Computed values

Zr4Al2CN (P-3m1) by PET-MAD-S 1.6 (machine-learned potential) → softest optical mode frequency at q = 0 (negative if unstable) 72.71 1/cm
wurtzite gallium nitride, -2% uniaxial strain along [0001] by PBE+rVV10L → strain energy 4.905 meV/atom, axial stress under uniaxial loading (tensile positive) -6.580 GPa
B2 RuAl (Pm-3m) by PET-OMAD-S (machine-learned potential) → bulk modulus K 205 GPa; vs observed: bulk modulus 208 GPa
Pt2Al3 intermetallic (P-3m1), +1.5% biaxial strain in the (0001) plane by MEAM (force field) → strain energy 7.160 meV/atom, avg. in-plane stress (+ = tension) 4.599 GPa
gallium aluminum nitride GaAl2N3 (I-4m2) by PET-OMAD-S (machine-learned potential) → E_form -1.18 eV/atom
AuCu3-type ScIn3 (Pm-3m) by PBEsol → average volume per atom 22.1 Å^3/atom; vs observed: volume 22.18 Å³/atom (diffraction)
scandium aluminum nitride ScAlN2 (P-4m2), -2.4% biaxial strain in the (001) plane by PBE → strain energy 9.292 meV/atom, avg. in-plane stress (+ = tension) -4.982 GPa
magnesium cadmium selenide MgCdSe2 (P3m1) by PBE → theoretical lowest direct band-gap energy E_dir 1.387 eV